Calculated properties

Cs2RbTaPo4 [I-42m]
functional: r2SCAN+rVV10
mean atomic volume: 47.2 A^3/atom

tetragonal Sr2NiRh3Sn4 [P-4m2, No. 115]
functional: r2SCAN meta-GGA
mean atomic volume: 22.0 A^3/atom

orthorhombic Mg2PdBi [Pmma, No. 51]
functional: r2SCAN meta-GGA
mean atomic volume: 22.2 A^3/atom

TlAuThTe3 [Cmcm]
functional: r2SCAN+rVV10
mean atomic volume: 32.0 A^3/atom

hexagonal Cr4ZnC2P [P-6m2, No. 187]
functional: r2SCAN meta-GGA
mean atomic volume: 11.5 A^3/atom

tetragonal Li6MgO4 [P42/nmc, No. 137]
functional: r2SCAN meta-GGA
mean atomic volume: 8.9 A^3/atom

orthorhombic Ba2Au3In5 [Ibam, No. 72]
functional: r2SCAN meta-GGA
mean atomic volume: 27.1 A^3/atom

Mg3ZnSn3 [Cmmm]
functional: r2SCAN meta-GGA
mean atomic volume: 23.4 A^3/atom

tetragonal La2Pd3PtAs4 [P-4m2, No. 115]
functional: r2SCAN meta-GGA
mean atomic volume: 19.7 A^3/atom

CoNi [C2]
functional: r2SCAN meta-GGA
mean atomic volume: 10.6 A^3/atom

RbTl2PuBr6 [P21/c]
functional: r2SCAN+U
mean atomic volume: 38.5 A^3/atom

trigonal HfTa3V8 [P3m1, No. 156]
functional: r2SCAN meta-GGA
mean atomic volume: 15.2 A^3/atom

triclinic CuMn(PO4)2 [P1, No. 1]
functional: r2SCAN+U
mean atomic volume: 11.4 A^3/atom

ScGa6 [P4/nbm]
functional: r2SCAN meta-GGA
mean atomic volume: 18.0 A^3/atom

monoclinic C2H3Cd2N3O5S [C2/c, No. 15]
functional: r2SCAN+rVV10
mean atomic volume: 11.3 A^3/atom
expt.: volume 11.53 Å³/atom (298 K, diffraction)

rhombohedral K3Bi3SnTe8 [R-3m, No. 166]
functional: r2SCAN+rVV10
mean atomic volume: 38.0 A^3/atom